Simulation summary

GGA-PBEsol gives cubic Bi1 Fe1 Nb1 (F-43m) (on the lattice of NbFeSb) a magnetic moment of 0.00 μB per atom. LDA predicts that orthorhombic Co1 Fe1 Ni2 (Pmm2) has a magnetic moment of 1.36 μB per atom. PBE+U predicts that tetragonal Fe1 O7 Sr3 V1 (I4mm) has a magnetic moment of 0.00 μB per atom. GGA-PBEsol predicts that rhombohedral Al1 Bi1 Fe2 O6 (R3) has a magnetic moment of 0.60 μB per atom. optB88-vdW gives C15 ZrFe2 (Fd-3m) (-2.25% uniaxial strain along [110]) a magnetic moment of 0.90 μB per atom. In the lab, unstrained ZrFe2 (Fd-3m) shows a saturation moment per atom of 1.153 μB (single crystal, 4.2 K, saturation magnetization). HSEsol gives cubic Br6 Cs2 Os1 (Fm-3m) a magnetic moment of 0.22 μB per atom. GGA-PBE predicts that Mn2FeNi (P4/mmm) (-1.5% biaxial strain in the (100) plane) has a magnetic moment of 1.82 μB per atom. GGA-PBE gives monoclinic Bi1 Cu1 Mn2 Te4 (Cm) (+4.5% biaxial strain in the (010) plane) a magnetic moment of 1.23 μB per atom. r²SCAN predicts that rhombohedral Na2 Ni1 O6 Se2 (R-3m) has a magnetic moment of 0.00 μB per atom. GGA-PBE gives rhombohedral Co4 Ga1 Re2 Tl1 (R-3m) (remark: not the ground state) a magnetic moment of 0.47 μB per atom. WC gives tetragonal Cr1 Hf1 N3 Zr1 (I4mm) (on the lattice of CrTiHfN3) a magnetic moment of 0.34 μB per atom. AM05 gives orthorhombic Mn1 Zn6 (Cmmm) a magnetic moment of 0.38 μB per atom. GGA-PBE predicts that Mo3Mn20C6 (Fm-3m) has a magnetic moment of 0.53 μB per atom. HSE gives trigonal La1 O6 V2 Y1 (P-3m1) (spins ferromagnetic) a magnetic moment of 0.40 μB per atom. GGA-PBEsol gives cubic Ca1 Fe4 Ta1 (F-43m) (+2% biaxial strain in the (001) plane) a magnetic moment of 0.99 μB per atom. LDA+U predicts that trigonal Bi2 La1 O6 Ti1 (P3m1) has a magnetic moment of 0.09 μB per atom. GGA-PBEsol predicts that ilmenite-type manganese metastannate (R-3) (-0.75% uniaxial strain along [1-100]) has a magnetic moment of 0.00 μB per atom. GGA-PBEsol gives rhombohedral Co3 Fe1 Mn1 Pt3 (R-3m) (remark: doubtful) a magnetic moment of 1.50 μB per atom. GGA-PBEsol gives tetragonal As2 Cu1 Mn3 (P4mm) (+3.6% uniaxial strain along [110], other dimensions held) a magnetic moment of 1.12 μB per atom. GGA-PBE gives cubic Co1 Mo1 Si1 (F-43m) a magnetic moment of 0.25 μB per atom. GGA-PBEsol predicts that PrBi2O4I (P4/mmm) (at 16 GPa) has a magnetic moment of 0.23 μB per atom. GGA-PBEsol predicts that monoclinic Hf2 O8 Ti1 W1 (Pm) (-1.6% biaxial strain in the (001) plane) has a magnetic moment of 0.00 μB per atom. optB86b-vdW predicts that tetragonal Ag1 Co4 Cu3 (I4/mmm) has a magnetic moment of 0.85 μB per atom. r²SCAN gives tetragonal Mg1 Mn3 Te4 (P-4m2) a magnetic moment of 0.00 μB per atom. GGA-PBEsol gives cubic perovskite lanthanum chromite (on the lattice of LaVO3) a magnetic moment of 0.60 μB per atom. r²SCAN gives orthorhombic O8 Ta1 Ti2 V1 (Cmm2) a magnetic moment of 0.17 μB per atom. r²SCAN gives orthorhombic Cr2 O5 Si1 (Cmc21) a magnetic moment of 0.75 μB per atom. r²SCAN gives Sr4V2Fe7O17 (C2) a magnetic moment of 0.27 μB per atom. GGA-PBE predicts that cubic chromium disilicide (CrSi2) (Fm-3m) has a magnetic moment of 0.88 μB per atom. LDA gives tetragonal ordered Fe3Ge0.5Si0.5 (P4/mmm) a magnetic moment of 1.49 μB per atom. GGA-PBE gives tetragonal Ba2 Mn1 Re1 Sb4 (I-4m2) (+0.75% uniaxial strain along [110]) a magnetic moment of 0.33 μB per atom. GGA-PBE gives hexagonal Al6 Hf1 V6 (P6/mmm) a magnetic moment of 0.00 μB per atom.